First-principles data

At the MACE-MPA-0 (machine-learned potential) level, the CuNi (0 0 1) surface (C2/m) (film 16.8 angstroms in thickness) shows a γ_surf of 1.79 J/m².
According to GGA-PBEsol, the (10-10) surface of wurtzite GaP (P63mc) (13.3 Å film) has an ionization energy of 5.20 eV. Experimentally, GaP (F-43m) has an ionisation energy of 5.86 eV.
According to GGA-PBE, the beta-digallium triselenide (0 1 0) surface (Cc) (film 11.7 angstroms in thickness) has an electron affinity χ of 3.91 eV.
At the PET-OMat-S (machine-learned potential) level, the NaCl-type yttrium antimonide (1 1 0) surface (film 10.8 angstroms in thickness) shows a γ_surf of 1.03 J/m².
According to r²SCAN, a neutral H interstitial (H_i) in rutile titania (P4_2/mnm) (24-atom simulation cell) has a largest host-atom relaxation distance of 0.236 angstrom.
According to HSE, the 3C-aluminum nitride (1 1 0) surface (film 9.3 angstroms in thickness) has a calculated E_g^dir of 4.077 eV. In the lab, AlN (F-43m) shows a smallest direct gap of 5.93 eV (film, spectroscopic ellipsometry).
At the r²SCAN level, the monoclinic hafnia (0 1 0) surface (film 7.8 angstroms in thickness) (remark: doubtful: it includes the strain energy of another functional's geometry) shows a γ_surf of 2.81 J/m².
According to MACE-MPA-0 (machine-learned potential), the wurtzite mercuric telluride (10-10) surface (P6_3mc) (film 15.9 angstroms in thickness) has a γ_surf of 0.08 J/m².
At the r²SCAN level, the Mo3TiN2 (0 1 0) surface (Imm2) (film 6.3 angstroms in thickness) shows a work function Φ of 3.80 eV.
According to GGA-PBEsol, Pd2AgSn2 (P3m1) has a lowest optical phonon frequency at Γ (imaginary shown as negative) of 78.51 cm-1.
According to GGA-PBE, As substituting for Se in a sheet of VSe2 (7.14% As) has a DOS near E_F (about ±0.4 eV) of 0.595 states/eV per atom, a DOS spin polarization near E_F of 8.85 %, a M_tot per cell of 4.607 μB and a maximum local spin moment of 0.750 μB.
According to GGA-PBEsol, the ordered Cd0.5Hg0.5Te (1 1 0) surface (Pmc2_1) (film 11.9 angstroms in thickness) has an ionization energy of 5.07 eV.
At the GGA-PBEsol level, the Co2VTiSi2 (0 1 0) surface (P2_1/m) (film 3.6 angstroms in thickness) shows a work function Φ of 4.71 eV.
At the GGA-PBEsol level, the AlBN2 (11-20) surface (P3m1) (film 12.8 angstroms in thickness) shows a calculated E_g^dir of 1.962 eV.
At the GGA-PBE level, Mg3CdH6F2 (Amm2) shows a calculated electronic band gap of 2.78 eV.
According to PET-OMAD-S (machine-learned potential), ordered In0.5Al0.5Sb (Pmn2_1) has a highest Γ-point phonon frequency of the simulation cell of 299.0 cm-1.
At the PBE+D3(BJ) level, a sheet of MgZnAsCl (P3m1) (3 layers) shows a cleaving energy of 0.39 J/m².
According to HSE06@PBE, the WZ gallium(III) arsenide (11-20) surface (film 6.0 angstroms in thickness) has an electron affinity χ of 4.25 eV. In experiments on GaAs (F-43m), the electron affinity is 4.07 eV (300 K).
According to SevenNet-0 (machine-learned potential), a neutral K interstitial in K2Sn2O3 (I213) (28-atom cell, from the pure elements) has an energy of formation of 1.52 eV.
At the PBE+D3(BJ) level, the Zn3BeS3Se (11-20) surface (P3m1) (film 7.5 angstroms in thickness) shows a calculated electronic band gap of 2.76 eV.
At the r²SCAN level, the L12 Pt3Ti (1 1 1) surface (Pm-3m) (film 9.0 angstroms in thickness) shows an avg. NN distance r_NN of 2.627 angstrom, a slab thickness between the outermost nuclei of 6.811 angstrom and a smallest interatomic separation of 2.586 angstrom.
According to r2SCAN+rVV10, the ordered CdS0.5Se0.5 (1 1 0) surface (P4/mmm) (film 13.8 angstroms in thickness) (remark: doubtful: it includes the strain energy of another functional's geometry) has a γ_surf of 0.48 J/m².
At the GGA-PBEsol level, the NbTaCN (11-20) surface (P3m1) (film 9.0 angstroms in thickness) shows a DOS near E_F (about ±0.2 eV) of 0.573 states/eV per atom.
At the PBE+D3(BJ) level, a two-dimensional (2D) nanosheet of ReMo2WS8 (Pm) (layer count 1) shows a DOS near E_F (about ±0.2 eV) of 0.536 states/eV per atom.
According to optB88-vdW, Bi at the Te position (BiTe) in moncheite (platinum ditelluride) (site fraction 1/18) (remark: doubtful: it includes the strain energy of another functional's geometry) has a substitutional energy of 0.03 eV.
At the LDA level, In4AsP3 (P-43m) shows a highest Γ-point phonon frequency of the simulation cell of 318.1 cm-1 and a mixing enthalpy with respect to F-43m InAs and F-43m InP of 4.403 meV atom⁻¹.
At the HSEsol level, HfSi2C3 (Cmc2_1) shows a calculated electronic band gap of 0.89 eV.
At the GGA-PBEsol level, the Zn2CaP2 (11-20) surface (P-3m1) (film 4.0 angstroms in thickness) shows a γ_surf of 0.82 J/m².
At the MACE-MPA-0 (machine-learned potential) level, ZnMnTe2 (P-3m1) shows a bulk modulus B_0 of 48 GPa.
According to PET-OMat-S (machine-learned potential), VNbTi2O8 (P1) has a transverse sound velocity v_t of the polycrystalline aggregate of 4.268 km s⁻¹ and a Debye temperature from elastic constants of 631.4 K.
At the r²SCAN level, the neutral C vacancy (VC) (next to 3 Nb and 3 Ta) in Nb2Ta2HfC5 (Cm) (30-atom simulation cell) (remark: doubtful: the average over energy may be far from the value at the Fermi level itself, and can even change the other way) shows a DOS near E_F (about ±0.4 eV) of 0.283 states/eV per atom.
At the PW91 level, TiSiGe (F222) (remark: doubtful: it includes the strain energy of another functional's geometry) shows an enthalpy of formation of -0.43 eV/atom.